Computed values

* Zr3Y4O12 (P-1): DFT-HSE06 calculated minimum direct band gap 5.89 eV
* BiAl2As (I-42d), temperature: 300, mass of: As, mass: 121.8: Boltzmann equation in r2SCAN+rVV10, with As's mass set to 121.8 average lattice thermal conductivity at room temperature (BTE, r2SCAN) with the atomic mass of one element changed 20.59 W/m·K, r2SCAN Boltzmann-transport lattice thermal conductivity κl along the best-conducting direction at room temperature after mass substitution on one element 21.56 W/m·K, κ_lat along the lowest-conductivity axis (T = 300 K, BTE, r²SCAN, mass of one atomic species changed) 18.66 W/m·K, r2SCAN-BTE phonon thermal conductivity anisotropy factor (highest/lowest direction) at room temperature after changing the atomic mass of one element 1.16, r2SCAN BTE isotope-pure κph at room temperature, averaged over directions, with one element assigned a different mass 20.59 W/m·K, average phonon linewidth-to-frequency ratio at room temperature from the r2SCAN Boltzmann transport equation with the mass of one element modified 0.28 %
* PdZnF6 (R-3): DFT-r2SCAN shear modulus 30 GPa, elastic modulus (E) 72 GPa
* TaZn2N3 (Cmc2_1): DFT-r2SCAN calculated energy band gap 2.67 eV; vs experiment: TaZn2N3 (alloy, P63mc): band gap 2.4 eV (film, UV-Vis absorption)
* scheelite-type CaSeO4: PBEsol, with HSE06's band energies electron weighted mobility μw (mobility × DOS mass^(3/2)) 16 cm²/(V s), electron mobility along the c axis of a tetragonal, trigonal or hexagonal crystal 39 cm²/(V s)
* MgP4 (P21/c): evGW0 calculated energy band gap 1.46 eV
* Zr3Mg (Pm-3n): DFT-r2SCAN ρ(300 K) for 8 nm × 8 nm wire (r2SCAN, SOC-corrected where applicable) 97.5 μΩ cm, Drude relaxation time at room temperature (r2SCAN, with any spin-orbit correction) 5.2 fs, r2SCAN Ziman electron-phonon resistivity at 77 K, SOC-corrected where applicable 15.64 μΩ cm, r²SCAN intraband plasma frequency with spin-orbit coupling correction, if any 3.43 eV, relative increase in electron-phonon resistivity with temperature at room temperature in r²SCAN (spin-orbit correction included, if any) 0.348 % per K, resistivity anisotropy ρ_max/ρ_min (r2SCAN, with any spin-orbit correction) 1.00
* WTaC (P3m1): DFT-r2SCAN bulk modulus K 300 GPa
* Ca2Sr2As2O (I4/mmm): DFT-r2SCAN κL along a at room temperature (BTE, r2SCAN) 4.29 W/m·K, lattice thermal cond. κ_latt ∥ b (T = 300 K, r2SCAN, Boltzmann eq.) 4.29 W/m·K, κL along c at room temperature (r2SCAN-BTE) 3.04 W/m·K, r2SCAN BTE mean free path Λ50 at 50% thermal conductivity accumulation at room temperature 23.3 nm, mean κ_lat at room temperature with no phonon–isotope scattering (r2SCAN phonon BTE) 3.90 W/m·K, 4ph scattering rate Γ_4ph normalised by the total rate for heat-carrying modes at room temperature (BTE with r2SCAN force constants) 13.0 %
* ordered Mg0.5Zn0.5S (P-4m2): PBEsol, with the gap widened to HSE06's high-frequency dielectric constant with the band gap corrected to the HSE06 value 4.4, static dielectric constant ε0 with a scissor correction to the HSE06 gap 7.4
* ilmenite TiNiO3 (R-3): r2SCAN+U (remark: without LO-TO splitting) highest Γ-point phonon frequency 706 cm^-1; vs experiment: highest zone-centre phonon 705 cm⁻¹ (powder, Raman spectroscopy)
* AuCu3-type Pt3Y: DFT-r2SCAN ΔEf -1.06 eV atom⁻¹; vs experiment: formation enthalpy -347.6 kJ/mol (direct synthesis calorimetry)
* Y5TlTe5 (C2/m): DFT-r2SCAN shear modulus 30 GPa, elastic modulus (E) 74 GPa
* Ta2MgO6(310) surface (Pbcn): DFT-r2SCAN γ_surf 1.26 J/m^2
* GaMn3V2 (Cmmm): DFT-r2SCAN width of the energy window where the principal components of Re ε differ in sign 0.00 eV, chroma C* 1, L* 76, a* -1, b* color value (+ yellow, − blue) -1, minimum plasma energy over polarizations 3.67 eV
* InPO4(021) surface (Pnma): DFT-r2SCAN (remark: perhaps lowered by a distortion) γ_surf 0.81 J/m^2
* CaPtGa3 (I4mm): DFT-r2SCAN maximum zone-center phonon frequency without the nonanalytic correction 223 cm^-1, min. optical phonon freq. 73 cm^-1, frequency ω for in-phase motion of calcium and its periodic copies 142.4 cm^-1
* mu-Nb6Co7 (R-3m): r2SCAN+rVV10 magnetic moment 0.00 μ_B/atom
* OsMn(110) surface (Pm-3m): DFT-r2SCAN γ_surf 2.83 J/m^2
* FeCaO2 (R-3m): r2SCAN+U (remark: the magnetic order is undecided) magnetic moment 0.00 μ_B/atom
* Zr4CuS8 (P3m1): DFT-r2SCAN shear modulus 29 GPa, elastic modulus (E) 71 GPa
* trirutile VTa2O6: r2SCAN with the gap of HSE06, with independent particles extinction coefficient κ of the film at a wavelength of 365 nm 0.62, film refractive index at 365 nm 1.63
* Sc3InO2 (Pmmn): DFT-r2SCAN density ρ 4.34 g/cm³, energy relative to competing phases 74 meV per atom, E_coh 5.66 eV atom⁻¹, Fermi-level density of states 0.32 per eV per atom
* SrCaCrNbO6 (Pc): r2SCAN+U mean free path at which the normalized cumulative κph reaches 0.5 at 600 K in r²SCAN+U BTE calculations 18.7 nm, r2SCAN+U BTE 4ph share of heat-carrying phonon scattering at T = 600 K 16.2 %